Formula & Symmetry & System & lab value & Functional & Remark & Result \\
\hline
Ni3Sn-type Ni$_3$In & - & - & - & PBEsol & doubtful: the average over energy may be far from the value at the Fermi level itself, and can even change the other way & spin polarization near the Fermi level -18.64 % \\
tetragonal MnV$_2$O$_4$ & I4$_1$/amd & - & MnV2O4 (Fd-3m): ordered moment = 4.2 μB (for Mn, roughly, at 5 K, by neutron diffraction, on a powder) & r²SCAN & not the ground state & spin polarization near the Fermi level 99.25 %; largest atomic spin magnetic moment 4.153 μ_B \\
hexagonal CoIn & P6/mmm & (10$\bar{1}$0) surface plane, 10.4 Å thick & - & HISS & doubtful & spin polarization near the Fermi level 7.49 % \\
1T-SiTe$_2$ & - & Mn incorporated on the Si sublattice (Mn$_{\mathrm{Si}}$), 1/9 substitution & - & r²SCAN & - & spin polarization near the Fermi level 1.61 %; largest atomic spin magnetic moment 3.402 μ_B \\